P on Si's site in Si2ON2 (space group Cmc21) was studied in the study of a defect (r²SCAN, against HSE06's band edges), where its E$_{f}$(defect) at E$_{F}$ = (E$_{V}$ + E$_{C}$)/2 for the most favorable chemical potentials equals 1.27 eV. Within DD-RSH-CAM with spin-orbit coupling, AgCd2AlO4 (space group Pmn21) is found to have a calculated electronic band gap of 2.80 eV. MgGe$_{2}$O$_{5}$ (space group P$\bar{1}$) was studied in r²SCAN+rVV10, where its V/N equals 10.0 Å3/atom. The neon interstitial in YSi$_{3}$ (space group I4/mmm) was studied in r²SCAN, where its excess volume of the cell with one added Ne atom over the pristine cell equals 20.5 Å^3 and its Δμ$_{tot}$ of the cell upon incorporation of a single Ne atom equals 0.00 μ_B. Within r²SCAN, SrSi6N8 (space group Imm2) is found to have a formation energy per atom of -1.30 eV atom⁻¹. Within r²SCAN+rVV10, against HSE06's band edges, the hydrogen interstitial in ZnIn$_{2}$SnAs$_{4}$ (space group I$\bar{4}$2m) is found to have a formation energy of H_i⁺ at the VBM of 1.06 eV. Within r²SCAN+U+rVV10, clinopyroxene MnGeO$_{3}$ is found to have a density of 4.95 g cm⁻³. Measurements on MnGeO3 (orthopyroxene (enstatite type), Pbca) find a density of 4.777 g/cm³ (X-ray lattice constants). Within r²SCAN+rVV10, a ScAl$_{2}$B$_{6}$(11$\bar{2}$1) slab (space group P6/mmm) is found to have an electron work function of 4.15 eV. Ca2AgO2Br2 (space group I4/mmm) was studied in r²SCAN+rVV10, where its formation energy per atom equals -1.92 eV atom⁻¹. Rb2Sn3O7 (space group Pnma) was studied in r²SCAN+rVV10, where its modulus of rigidity equals 47 GPa and its E equals 122 GPa. a Sc$_{2}$RhIn(331) slab (space group Fm$\bar{3}$m) was studied in r²SCAN, where its surface energy γ equals 1.13 J/m². AcIr$_{2}$In$_{2}$ (space group P4/nmm) was studied in r²SCAN, where its net spin moment equals 0.00 Bohr magnetons per atom. Within r²SCAN+rVV10, L21 Ru$_{2}$FeSn is found to have a net spin moment of 1.08 Bohr magnetons per atom. In the lab, it shows a saturation moment per atom of 0.825 μB (Heusler, 77 K, in a field of 7 kOe). Within r²SCAN+U, Ni$_{2}$Fe$_{3}$Nb(PO$_{4}$)$_{6}$ (space group R3) is found to have a calculated electronic band gap of 2.91 eV. Within r²SCAN, Y$_{4}$ThN$_{4}$ (space group R$\bar{3}$m) is found to have a formation energy per atom of -1.66 eV atom⁻¹. Within r²SCAN+rVV10, SnP2Se6 (space group R3) is found to have a V/N of 26.1 Å3/atom. Within HSE06, FeCrTeO$_{6}$ (space group P4$_{2}$nm) is found to have a calculated E$_{g}$^dir of 2.82 eV. Within r²SCAN, a KLaSiS$_{4}$(001) slab (space group P2$_{1}$) is found to have an ionization potential (IP) of 4.65 eV. The (10-1) surface of Ca2TaMoO6 (space group P21/m) was studied in r²SCAN, where its surface energy γ equals 1.38 J/m². Within r²SCAN, PdBe$_{16}$Sn$_{15}$As$_{32}$ (space group P$\bar{4}$) is found to have a net spin moment of 0.00 Bohr magnetons per atom. Within DD-RSH-CAM with spin-orbit coupling, LiCu$_{2}$TaSe$_{4}$ (space group P$\bar{4}$2m) is found to have a calculated electronic band gap of 3.12 eV. Within r²SCAN+rVV10, La$_{2}$AlGe$_{2}$ (space group C2/c) is found to have a density of 6.16 g cm⁻³, an E$_{hull}$ (compound itself excluded from the hull) of 55 meV atom⁻¹, an E$_{coh}$ per atom of 4.88 eV atom⁻¹ and a Fermi-level density of states of 0.48 per eV per atom. Within HSE06, rock-salt CaO (space group Fm-3m) is found to have a V/N of 13.8 Å3/atom. Measurements on it find a volume of 13.94 Å³/atom (298 K, diffraction). a Pd$_{5}$Au$_{2}$Ga(001) slab (space group I4/mmm) was studied in r²SCAN, where its surface energy γ equals 1.49 J/m². a PbSb2O6-type SrSb$_{2}$O$_{6}$(0001) slab was studied in r²SCAN (remark: may be polar), where its surface energy γ equals 2.20 J/m². 1T-Ta$_{2}$CS$_{2}$ was studied in r²SCAN, where its V/N equals 16.6 Å3/atom. Within r²SCAN+U, Mg$_{14}$CdFeSi$_{8}$O$_{32}$ (space group P$\bar{1}$) (remark: the magnetic order is undecided) is found to have a maximum magnetic moment on an individual atom of 3.49 μ_B, a spontaneous magnetization of 0.08 T and a FM stabilisation energy against the most favourable competing order of 0.0 meV per magnetic atom. epsilon-Fe$_{3}$C was studied in r²SCAN, where its formation energy per atom equals 0.15 eV atom⁻¹. As measured, Fe3C (Pnma) has a formation enthalpy of 25.1 kJ/mol, or 0.065 eV/atom (298 K). Within r²SCAN+U+rVV10, alpha-MnMoO$_{4}$ is found to have a smallest vertical gap to the next band up among states near the conduction band edge of 0.01 eV, an electron effective mass in the lightest direction of 2.83 m0, a heaviest principal electron mass of 36.53 m0, an energy of the lowest opposite-spin conduction state above the conduction band minimum of 0.00 eV, an energy of the next band above the CBM at the same k-point, relative to the CBM of 0.13 eV and a smallest energy separation to the next band among states near the valence band maximum of 0.08 eV. a C14 HfAl$_{2}$(21$\bar{3}$0) slab was studied in r²SCAN, where its electron work function equals 4.06 eV. CaHfN$_{2}$ (space group R$\bar{3}$m) (non-spin-polarized) was studied in r²SCAN, where its density equals 7.88 g cm⁻³ and its E$_{coh}$ per atom equals 6.32 eV atom⁻¹. Within r²SCANh, Cu$_{3}$PSe$_{2}$S$_{2}$ (space group Pmn2$_{1}$) is found to have a calculated electronic band gap of 1.59 eV.